Task: estimate the r2SCAN result for tungstia (WO3) [P2_1/c] (remark: without LO-TO splitting).
Answer: highest phonon wavenumber at q = 0 (without LO–TO splitting) 1072 cm-1

Q: What does r2SCAN give for YBi(AsO4)2 [I-4m2] (remark: without LO-TO splitting)?
A: The highest phonon wavenumber at q = 0 (without LO–TO splitting) is 863 cm-1.

Q: What does r2SCAN give for Sr2AuF6 [Cmce] (remark: without LO-TO splitting)?
A: The highest phonon wavenumber at q = 0 (without LO–TO splitting) is 466 cm-1.

Measurements on TbInO3 (P63cm) find a highest zone-centre phonon of 610 cm⁻¹ (at 20 K, by polarised Raman spectroscopy, on a single crystal).
Q: What does r2SCAN give for h-terbium indate (remark: without LO-TO splitting)?
A: The highest phonon wavenumber at q = 0 (without LO–TO splitting) is 643 cm-1.

Q: What does r2SCAN give for zirconium disilicide (ZrSi2) [Pnma] (remark: without LO-TO splitting)?
A: The highest phonon wavenumber at q = 0 (without LO–TO splitting) is 380 cm-1.

Q: What does r2SCAN give for SrGa3Al9O19 [P63/mmc] (remark: without LO-TO splitting)?
A: The highest phonon wavenumber at q = 0 (without LO–TO splitting) is 854 cm-1.

Experiment gives Cs2KMn(CN)6 (P21/c) a highest zone-centre phonon of 2116 cm⁻¹ (powder, infrared absorption).
Task: estimate the r2SCAN result for Cs2KMn(CN)6 [P2_1/c] (remark: without LO-TO splitting).
Answer: highest phonon wavenumber at q = 0 (without LO–TO splitting) 2174 cm-1

Task: estimate the r2SCAN+rVV10 result for SrIn2As2 [P6_3/mmc] (remark: without LO-TO splitting).
Answer: highest phonon wavenumber at q = 0 (without LO–TO splitting) 212 cm-1

Q: What does r2SCAN give for MgTiN2 [I41/amd] (remark: has imaginary modes; without LO-TO splitting)?
A: The highest phonon wavenumber at q = 0 (without LO–TO splitting) is 605 cm-1.

Task: estimate the r2SCAN+rVV10 result for TlUH2Br8 [P-1] (remark: has imaginary modes; without LO-TO splitting).
Answer: highest phonon wavenumber at q = 0 (without LO–TO splitting) 2303 cm-1

Task: estimate the r2SCAN+rVV10 result for Ag6SnTe4 [Fmm2] (remark: without LO-TO splitting).
Answer: highest phonon wavenumber at q = 0 (without LO–TO splitting) 160 cm-1

Task: estimate the r2SCAN+U result for ZnNi2AsO6 [P1] (remark: without LO-TO splitting).
Answer: highest phonon wavenumber at q = 0 (without LO–TO splitting) 707 cm-1

Task: estimate the r2SCAN result for YMnS3 [Pnma] (remark: without LO-TO splitting).
Answer: highest phonon wavenumber at q = 0 (without LO–TO splitting) 330 cm-1

Q: What does r2SCAN give for Sr2NbWN5 [Cmc2_1] (remark: without LO-TO splitting)?
A: The highest phonon wavenumber at q = 0 (without LO–TO splitting) is 948 cm-1.

Q: What does r2SCAN give for CoAl3 [Pnma] (remark: without LO-TO splitting)?
A: The highest phonon wavenumber at q = 0 (without LO–TO splitting) is 438 cm-1.

Task: estimate the r2SCAN+rVV10 result for CsCd4P3 [P4/mmm] (remark: without LO-TO splitting).
Answer: highest phonon wavenumber at q = 0 (without LO–TO splitting) 272 cm-1

Task: estimate the r2SCAN+rVV10 result for UO2(SeO3) [P21/m] (remark: has imaginary modes; without LO-TO splitting).
Answer: highest phonon wavenumber at q = 0 (without LO–TO splitting) 949 cm-1

Q: What does r2SCAN+U give for AgZnNiF6 [C2/c] (remark: without LO-TO splitting)?
A: The highest phonon wavenumber at q = 0 (without LO–TO splitting) is 476 cm-1.

Q: What does r2SCAN give for TiRuIrGa [F-43m] (remark: without LO-TO splitting)?
A: The highest phonon wavenumber at q = 0 (without LO–TO splitting) is 254 cm-1.

Q: What does r2SCAN give for dirhodium trioxide(II) (remark: without LO-TO splitting)?
A: The highest phonon wavenumber at q = 0 (without LO–TO splitting) is 662 cm-1.

Q: What does r2SCAN give for CaMgNiH4 [P213] (remark: without LO-TO splitting)?
A: The highest phonon wavenumber at q = 0 (without LO–TO splitting) is 1670 cm-1.

Q: What does r2SCAN give for potassium metaarsenite (KAsO2) [Pbcm] (remark: without LO-TO splitting)?
A: The highest phonon wavenumber at q = 0 (without LO–TO splitting) is 846 cm-1.

Task: estimate the r2SCAN+U result for Ba10MnRu4O20 [I4/mmm] (remark: without LO-TO splitting).
Answer: highest phonon wavenumber at q = 0 (without LO–TO splitting) 555 cm-1

Task: estimate the r2SCAN result for Pb2ZrF8 [Pnma] (remark: has imaginary modes; without LO-TO splitting).
Answer: highest phonon wavenumber at q = 0 (without LO–TO splitting) 551 cm-1

Q: What does r2SCAN give for AgCrTiS4 [I2_12_12_1] (remark: without LO-TO splitting)?
A: The highest phonon wavenumber at q = 0 (without LO–TO splitting) is 391 cm-1.

Task: estimate the r2SCAN result for K2Zr(IO3)6 [R-3] (remark: without LO-TO splitting).
Answer: highest phonon wavenumber at q = 0 (without LO–TO splitting) 854 cm-1

Q: What does r2SCAN give for Y4IrIn [F-43m] (remark: without LO-TO splitting)?
A: The highest phonon wavenumber at q = 0 (without LO–TO splitting) is 188 cm-1.

Q: What does r2SCAN give for wurtzite-derived orthorhombic zinc tin nitride [Pna2_1] (remark: without LO-TO splitting)?
A: The highest phonon wavenumber at q = 0 (without LO–TO splitting) is 667 cm-1.

Q: What does r2SCAN+U give for CoAsO4 [I41md] (remark: without LO-TO splitting)?
A: The highest phonon wavenumber at q = 0 (without LO–TO splitting) is 859 cm-1.

Task: estimate the r2SCAN result for Y2Au5F21 [P2/c] (remark: has imaginary modes; without LO-TO splitting).
Answer: highest phonon wavenumber at q = 0 (without LO–TO splitting) 661 cm-1

Experiment gives MoTe2 (P63/mmc) a highest zone-centre phonon of 290 cm⁻¹ (micro-Raman).
Task: estimate the r2SCAN+rVV10 result for 3R-molybdenum(IV) telluride (remark: without LO-TO splitting).
Answer: highest phonon wavenumber at q = 0 (without LO–TO splitting) 289 cm-1

Q: What does r2SCAN+rVV10 give for W3MoTe6Se2 [P-6m2] (remark: without LO-TO splitting)?
A: The highest phonon wavenumber at q = 0 (without LO–TO splitting) is 334 cm-1.